We ran HSE06+D3 on P2Se3 in #12 and found that its lattice constant a is 12.85 Å, its lattice constant b is 3.519 Å, its lattice constant c is 10.73 Å, its density is 4.356 g/cm³, its mean distance to the nearest neighbour is 2.279 Å and its β of the conventional cell is 110.1 °. We ran r2SCAN on CuBi3O6 in #10 and found that its lattice constant a is 3.979 Å, its lattice constant b is 5.561 Å and its lattice constant c is 6.758 Å. When Sb substituting for Si in Pt3Si in C2/m (1 in 8) is calculated with r2SCAN, the lattice constant a is 7.780 Å, the lattice constant b is 7.864 Å, the lattice constant c is 5.436 Å, the mean distance from the doped site to its 6 nearest neighbours is 2.599 Å and the change in volume per atom is 1.891 %. We ran r2SCAN on Bi substituting for Cd in zinc-blende CdSe in F-43m (1 in 16) and found that its lattice constant a is 6.189 Å, its mean distance from the doped site to its 4 nearest neighbours is 2.848 Å and its change in volume per atom is 2.764 %. When SrRuOsO6 in P312 is calculated with r2SCAN (remark: doubtful), the lattice constant a is 5.250 Å and the lattice constant c is 5.229 Å. When a (10-10) film of Ba2TiMnSe6 (approximately 12 Å thick) is calculated with PBEsol (remark: not the ground state), the lattice constant a is 5.844 Å, the lattice constant b is 6.909 Å, the mean distance to the nearest neighbour is 2.613 Å and the height between the outermost atoms is 10.10 Å. We ran r2SCAN on a Sb-on-As substitution (site 6 of 8) in InAl3B4As8 in #8 (1/24 substitution) and found that its lattice constant a is 6.486 Å, its lattice constant b is 3.744 Å, its lattice constant c is 25.20 Å, its mean distance from the doped site to its 4 nearest neighbours is 2.439 Å and its change in volume per atom is 1.047 %. We ran r2SCAN on Ga substituting for Zn in AgZn2AlS4 in I-42m (1 in 8) and found that its lattice constant a is 5.573 Å, its lattice constant c is 10.64 Å, its mean distance from the doped site to its 4 nearest neighbours is 2.461 Å and its change in volume per atom is 1.365 %. When a Sc-on-La substitution in LaCuO3 in #167 (1/8 substitution) is calculated with r2SCAN, the lattice constant a is 5.462 Å, the lattice constant c is 13.21 Å and the change in volume per atom is -0.628 %. When Te2Br in Pnma is calculated with r2SCAN+D3(BJ), the lattice constant a is 15.32 Å, the lattice constant b is 4.022 Å and the lattice constant c is 13.07 Å. In the lab, it shows a = 14.921, b = 4.005, c = 12.843 Å (diffraction, on the paper's own axes). We ran r2SCAN on BaNi4O8 in #166 and found that its lattice constant a is 5.669 Å and its lattice constant c is 19.03 Å. We ran PBEsol on an Ag-on-Ti substitution in Ti3InN in #166 (1/21 substitution) and found that its lattice constant a is 5.915 Å, its lattice constant c is 7.216 Å, its mean distance from the doped site to its 2 nearest neighbours is 2.239 Å and its change in volume per atom is 0.818 %. When Mn substituting for Ti (next to 2 Ir and 6 Ru) in Ti6Ru5Ir in Immm (1 in 12) is calculated with r2SCAN, the lattice constant a is 4.333 Å, the lattice constant b is 6.136 Å, the lattice constant c is 13.03 Å, the mean distance from the doped site to its 8 nearest neighbours is 2.696 Å and the change in volume per atom is -0.117 %. When La2Pd2O5 in #84 is calculated with HSE06, the lattice constant a is 6.696 Å and the lattice constant c is 5.604 Å. Experimentally, it has a = 6.703, c = 5.63 Å (diffraction). When a B-on-N substitution (next to 3 Hf and 3 Zr) in Hf3Zr4TiN8 in #166 (1/16 substitution) is calculated with r2SCAN, the lattice constant a is 6.424 Å, the lattice constant c is 15.78 Å, the mean distance from the doped site to its 6 nearest neighbours is 2.276 Å and the change in volume per atom is 1.310 %. When Cd substituting for In (next to 4 As) in In3Ga2As2Sb3 in F222 (1 in 9) is calculated with r2SCAN, the lattice constant a is 6.184 Å, the lattice constant b is 6.171 Å, the lattice constant c is 31.27 Å, the mean distance from the doped site to its 4 nearest neighbours is 2.652 Å and the change in volume per atom is -0.365 %.